Calculated properties

CdMg3O4 (space group Pm) was studied in HSE06, where its calculated band gap equals 3.28 eV.
Within GFN1-xTB (tight binding), ZrSi6C7 (space group I-4m2) is found to have a calculated band gap of 0.88 eV.
LaNbO4 (space group P-4m2) was studied in PW91, where its calculated band gap equals 1.40 eV. Experimentally, LaNbO4 (monoclinic fergusonite, C2/c) has a band gap of 4.35 eV (powder, UV-vis diffuse reflectance).
Within AM05, PbSnSbBi (space group R3m) (on the lattice of PbSnAsBi) is found to have a calculated band gap of 0.00 eV.
B$_{2}$NP (space group R3m) was studied in PBEsol0, where its calculated band gap equals 1.76 eV.
WTiLi$_{2}$O$_{6}$ (space group R3) was studied in HSEsol, where its calculated band gap equals 4.97 eV.
Within HSE06@PBE, SZO (SrZrO$_{3}$) (space group Cm) is found to have a calculated band gap of 5.36 eV.
Within PBEsol, ordered Ta$_{0.4}$Nb$_{0.6}$N (space group Cm) is found to have a calculated band gap of 0.00 eV.